DFT results

Within TPSS, Cr (space group Im-3m) is found to have a volume of 11.2 Å³/atom. Experiment gives it a volume of 11.99 Å³/atom (diffraction). Fe5Si (space group P-3m1) (+0.5% biaxial strain in the (0001) plane) was studied in v2-sregTM, where its density of states within about 0.2 eV of the Fermi level equals 0.725 states/eV per atom, its spin polarisation near the Fermi level equals -21.78 % and its largest spin moment on one atom equals 2.335 μB. Cu2CoAl3 (space group P4/mmm) was studied in SCAN, where its magnetic moment equals 0.13 μB/atom. Within r2SCAN, tetragonal Ir$_5$Au (space group P4/mmm, No. 123) is found to have a volume of 14.8 Å³/atom. Ni2CuAuSe8 (space group C2/m) was studied in r2SCAN+rVV10, where its density equals 6.985 g/cm³, its mean distance to the nearest neighbour equals 2.405 Å, its lattice constant a equals 9.626 Å, its lattice constant b equals 7.264 Å, its lattice constant c equals 8.247 Å and its β of the conventional cell equals 123.6 °. tetragonal V$_2$PdCu (space group P4/mmm, No. 123) (+1.5% shear strain between [001] and [110]) was studied in PBEsol, where its density of states within about 0.2 eV of the Fermi level equals 0.979 states/eV per atom, its mean Fermi velocity equals 3.123 10⁵ m/s, its energy relative to the unstrained cell equals 1.127 meV/atom and its shear stress equals 1.858 GPa. Within r2SCAN, orthorhombic CuAuSn$_8$ (space group C222, No. 21) (-0.8% biaxial strain in the (010) plane) is found to have a longest distance from Au to its first shell of neighbours of 2.888 Å and a strain normal to the (010) plane of 0.765 %. Within RPA@PBEsol, tetragonal MgRu$_2$CoC (space group P4/mmm, No. 123) (remark: doubtful: it includes the strain energy of another functional's geometry) is found to have a formation energy of 0.07 eV/atom. Within AM05, CaSF (space group C2/m) (remark: doubtful) is found to have an electron effective mass of 1.80 m_e. Within PBEsol, hexagonal GaB$_2$As$_3$ (space group P6$_3$mc, No. 186) (+0.5% biaxial strain in the (0001) plane) is found to have a volume of 16.5 Å³/atom. rhombohedral Ga$_4$Al$_3$P$_6$As (space group R3m, No. 160) (+0.5% biaxial strain in the (10-10) plane) was studied in HSE06, where its computed smallest direct gap equals 2.479 eV. Within SCAN, Sn2ZrS4Te2 (space group P-3m1) is found to have a density of states within about 0.2 eV of the Fermi level of 0.263 states/eV per atom. Within PBEsol, monoclinic PbSn$_2$HgS$_4$ (space group P2/m, No. 10) is found to have a density of states within about 0.2 eV of the Fermi level of 0.216 states/eV per atom. triclinic C$_7$H$_8$O$_2$Te (space group P$\bar{1}$, No. 2) (at 4 GPa) was studied in r2SCAN+D3(BJ), where its electron effective mass equals 1.49 m_e. tetragonal Ba$_2$Zn$_7$Cd (space group P$\bar{4}$m2, No. 115) was studied in PBEsol, where its formation energy equals -0.16 eV/atom. trigonal RbCrTeO$_6$ (space group P312, No. 149) (at 5 GPa) was studied in r2SCAN, where its hole mass (harmonic mean over directions) equals 2.636 m_e and its largest spin moment on one atom equals 1.163 μB. RbPbBi (space group P63mc) (+2% biaxial strain in the (11-20) plane) was studied in PBE0, where its computed smallest direct gap equals 1.078 eV. Within PBEsol, Mg3HgS4 (space group P-43m) is found to have an electron effective mass of 0.20 m_e. Within WC, cubic Cu$_7$Cd (space group Fm$\bar{3}$m, No. 225) (at 10 GPa) is found to have a density of states within about 0.2 eV of the Fermi level of 0.303 states/eV per atom. monoclinic hexasodium disilicate (space group P2/c, No. 13) (-1% biaxial strain in the (001) plane) was studied in r2SCAN, where its hole mass (harmonic mean over directions) equals 6.906 m_e. cubic MnIrCoGe (space group F$\bar{4}$3m, No. 216) was studied in LDA, where its magnetic moment equals 1.24 μB/atom. Within PBEsol, cubic Ge$_4$Te$_3$Se (space group Pm$\bar{3}$m, No. 221) is found to have a bulk modulus of 57 GPa. Within r2SCAN, Ir3Cd7 (space group Im-3m) is found to have a volume of 21.0 Å³/atom. Nb2CoIrPt8 (space group P-4m2) was studied in r2SCAN, where its volume equals 16.3 Å³/atom. Within HSE06, monoclinic Cd$_2$Sn$_3$O$_8$ (space group C2/m, No. 12) is found to have a computed band gap of 2.87 eV. Ru4Cu (space group Immm) (-2.4% biaxial strain in the (001) plane) was studied in PBEsol, where its volume equals 12.7 Å³/atom. Within r2SCAN, monoclinic Ta$_2$NiAs (space group P2$_1$/m, No. 11) (+1% biaxial strain in the (100) plane) is found to have a lattice constant a of 5.081 Å, a lattice constant b of 3.616 Å, a lattice constant c of 7.123 Å, a density of 13.41 g/cm³, a mean distance to the nearest neighbour of 2.441 Å and a shortest distance from Ta to its first shell of neighbours of 2.562 Å. Within r2SCAN, trigonal AgNiIn$_2$ (space group P3m1, No. 156) (remark: doubtful: the k-mesh, or the interpolation on it, may be too coarse) is found to have a density of states within about 0.2 eV of the Fermi level of 0.489 states/eV per atom and a mean Fermi velocity of 6.029 10⁵ m/s. Within rSCAN, hexagonal Nb$_2$SiC (space group P6$_3$/mmc, No. 194) is found to have a density of states within about 0.2 eV of the Fermi level of 0.328 states/eV per atom. Within r2SCAN, Zr2FeIn3 (space group P63/mmc) (remark: not the ground state; doubtful) is found to have a volume of 20.4 Å³/atom. Within PBEsol, orthorhombic Sc$_4$CSeS$_2$ (space group Imma, No. 74) (Imma order with 62% unlike pairs) is found to have a density of states within about 0.4 eV of the Fermi level of 0.330 states/eV per atom, a shear modulus (Hill average) of 74.59 GPa, a Young's modulus (Hill average) of 182.8 GPa, an energy relative to the Cmmm order of 73.50 meV/atom, a Poisson's ratio (Hill average) of 0.225 and a longitudinal speed of sound in a polycrystal of 7.101 km/s. Within HSEsol, tetragonal Pt$_6$CuSb (space group P4/mmm, No. 123) (P4/mmm order with 33% unlike pairs) (remark: doubtful: it includes the strain energy of another functional's geometry) is found to have an energy relative to the Fm-3m order of 8.480 meV/atom.